First-principles data

[r2SCAN] Sn8GePb7 in P-4, -0.8% biaxial strain in the (110) plane (remark: doubtful): E_strained − E_unstrained = 1.003 meV/atom
[r2SCAN] zinc blende SnGe: cell volume per atom = 28.8 Å³ per atom
[mBJ] hexagonal diamond elemental silicon: calculated Eg^dir = 1.739 eV [measured: Si (Fd-3m): smallest direct gap 3.4 eV (298 K, at Γ)]
[PET-OMat-S (machine-learned potential)] TaV5O12 in C2/m, no. 12: compression modulus = 224 GPa
[r2SCAN] Ru2Co2Ag in I4mm, no. 107, with the lattice vectors of Ru2Co2Cu: magnetic moment = 0.76 μB per atom
[rigid-ion Morse (force field)] BaMg2Si2O7 in C2/c, no. 15, ε_biax = +4.5% in the (001) plane: lowest zone-center optical phonon frequency (negative if imaginary) = 32.87 1/cm
[MACE-MPA-0 (machine-learned potential)] CrCo2 in Pnma, no. 62: VRH shear modulus G = 109.5 GPa, aggregate Young's modulus Y (VRH) = 285.2 GPa, νH = 0.302, longitudinal sound speed in the polycrystalline material = 6.615 km s⁻¹, transverse acoustic velocity vT in polycrystalline form = 3.525 km s⁻¹, Debye temperature derived from elastic moduli = 532.6 K
[HSEsol] Cu3Se2 in R32, no. 155: cell volume per atom = 16.4 Å³ per atom [measured: Cu3Se2 (P-421m): volume 17.54 Å³/atom (diffraction)]
[LDA] Pb2NbO4 in I4/mmm, no. 139: formation enthalpy = -2.13 eV/atom
[MACE-MPA-0 (machine-learned potential)] RbNaZn3O4 in Cm, no. 8: cell volume per atom = 14.5 Å³ per atom
[PBEsol] Y4Li4Se3STe4 in Pm, no. 6: hole effective mass (harmonic mean over directions) = 0.547 mₑ
[rev-vdW-DF2] ScFeO3 in P4mm: magnetic moment = 0.00 μB per atom